First-principles data

## NpSe (Pm-3m)
PBEsol+D3(BJ) results
average volume per atom: 19.8 Å³/atom

## Hf3Si4C2Ge5 (#160)
DFT (PBEsol) results
density of states within about 0.4 eV of the Fermi energy: 0.461 states/eV per atom

## Ni3PtO6 (#146)
HSE06 hybrid DFT results
remark: not the ground state; doubtful: it includes the strain energy of another functional's geometry
heat of formation: -0.98 eV/atom

## C2H2BClF3N (#2), at 1 GPa
r²SCAN+D3(BJ) results
lowest optical phonon frequency at Γ (imaginary shown as negative): 48.71 cm-1

## PtWHf2 (#123)
BEEF-vdW results
c13: 128.3 GPa
c33: 264.2 GPa
c44: 75.34 GPa
Poisson's ratio (Hill): 0.330
polycrystalline longitudinal sound velocity: 4.039 km/s
isotropic aggregate V_S: 2.036 km/s

## Ga8As7Sb (I-42m)
evGW0@r²SCAN results
theoretical smallest valence-to-conduction band gap at the same k-point: 1.400 eV

## Am2O2BrCl (#99), +2% biaxial strain in the (100) plane
DFT (PBEsol) results
net magnetic moment μ: 2.00 μB/atom

## Zn5SnSe5Te (#156)
r2SCAN meta-GGA results
remark: doubtful
c: 21.82 Å

## Sn3AuPd12 (#123), +2% uniaxial strain along [001]
DFT (PBEsol) results
density of states within about 0.4 eV of the Fermi energy: 0.739 states/eV per atom
strain energy per atom: 1.729 meV atom⁻¹
uniaxial tensile stress (negative in compression): 1.963 GPa

## Al3Ga5As8 (#160), R3m order with 25% unlike pairs
DFT (PBEsol) results
relative energy taking the R3m atomic ordering with 38% unlike-species pairs as zero: -0.740 meV atom⁻¹

## B2 FeCo (#221), -0.8% uniaxial strain along [001]
HSE12s results
net magnetic moment μ: 2.50 μB/atom
experiment: unstrained FeCo (ordered CsCl type, Pm-3m): saturation moment per atom 2.5 μB (298 K, atomically ordered, approximate value)

## Ga2In2P3As (#6)
r2SCAN meta-GGA results
unit-cell edge length a: 7.008 Å
b-axis lattice constant: 4.049 Å
c: 7.050 Å
mass per unit volume: 4.723 g/cc
avg. NN distance r_NN: 2.435 Å
lattice parameter β (conventional cell): 109.3 degrees

## Sc8Si2N2Se3S (#12)
DFT (PBEsol) results
heat of formation: -1.44 eV/atom

## hcp Ru (P63/mmc)
WC results
average volume per atom: 13.5 Å³/atom
experiment: volume 13.57 Å³/atom (diffraction)

## NbTaP2 (#156)
PET-MAD-S 1.6 (machine-learned potential) results
lowest optical phonon frequency at Γ (imaginary shown as negative): -71.01 cm-1

## B4NAsSb2 (#38)
r2SCAN meta-GGA results
density of states within about 0.2 eV of the Fermi energy: 0.089 states/eV per atom

## B2 FeRh (#221)
DFT (PBEsol) results
Θ_D (elastic): 414.0 K

## Al4Ni5Ge (#123)
WC results
density of states within about 0.2 eV of the Fermi energy: 0.396 states/eV per atom

## AgLaSrSe3 (#12), -1.5% biaxial strain in the (010) plane
HSE06 hybrid DFT results
average volume per atom: 27.6 Å³/atom

## PuNi3 (Pm-3m)
DFT (PBEsol) results
remark: without LO-TO splitting
highest phonon wavenumber at q = 0 (without LO–TO splitting): 206 cm-1

## C3Si7 (#8), +1.6% biaxial strain in the (001) plane
MEAM (force field) results
strain energy per atom: 5.605 meV atom⁻¹
average in-plane stress (tensile positive): 3.915 GPa

## AlScY6N8 (#10)
DFT (PBEsol) results
average volume per atom: 13.2 Å³/atom

## KAuH3 (I4/mmm)
vdW-DF2 results
theoretical VBM–CBM gap: 2.12 eV

## HfGeSi2O8 (#143)
r2SCAN meta-GGA results
remark: doubtful
harmonic mean of the directional hole effective masses: 2.397 mₑ

## Al3Zr2 (#63)
DFT (PBEsol) results
bulk modulus B: 113 GPa

## SnCuMn2S4 (#121), on the lattice of Mn2AgSnS4
DFT (PBEsol) results
avg. NN distance r_NN: 2.373 Å
average Cu-site bond length (4 nearest neighbors): 2.321 Å

## PbBa2O2S2 (#11)
HSE06 hybrid DFT results
theoretical VBM–CBM gap: 2.33 eV

## Sn4CaSe5 (#166)
r2SCAN meta-GGA results
mass per unit volume: 5.523 g/cc
avg. NN distance r_NN: 3.003 Å
unit-cell edge length a: 4.256 Å
c: 52.31 Å
average Ca-site bond length (6 nearest neighbors): 2.984 Å

## B2 RuAl (Pm-3m)
LAK results
average volume per atom: 13.6 Å³/atom
experiment: volume 13.39 Å³/atom (diffraction)

## Ag3Pt2 (#166)
EAM (force field) results
bulk modulus B: 159 GPa

## Ga3InNSb3 (#156)
r²SCAN-L results
reflectivity at 589 nm: 38.72 %
refractive index at a wavelength of 589 nm: 4.069
extinction coefficient at 589 nm: 0.931
refractive index at a wavelength of 193 nm: 0.978
extinction coefficient at 193 nm: 2.159

## MnLiN (#31)
DFT (PBEsol) results
mass per unit volume: 4.445 g/cc
avg. NN distance r_NN: 1.882 Å
unit-cell edge length a: 2.762 Å
b-axis lattice constant: 4.705 Å
c: 4.363 Å
average Mn-site bond length (3 nearest neighbors): 1.835 Å